Calculations on potassium blue bronze (K3Mo10O30) with HSE06+D3 yield an atomic volume of 13.7 Å³ per atom. In the lab, K3Mo10O30 (C2/m) shows a volume of 14.08 Å³/atom (diffraction).
With r2SCAN, we obtain for L12 Mn3Ir [Pm-3m, No. 221] an atomic volume of 13.9 Å³ per atom.
With PBE+D3, we obtain for HgCr2Se4 [Fd-3m] (remark: D3 may have made this false) an atomic volume of 22.0 Å³ per atom.
Calculations on face-centered cubic metallic lead with PBE yield an atomic volume of 32.0 Å³ per atom. In the lab, it shows a volume of 30.33 Å³/atom (diffraction).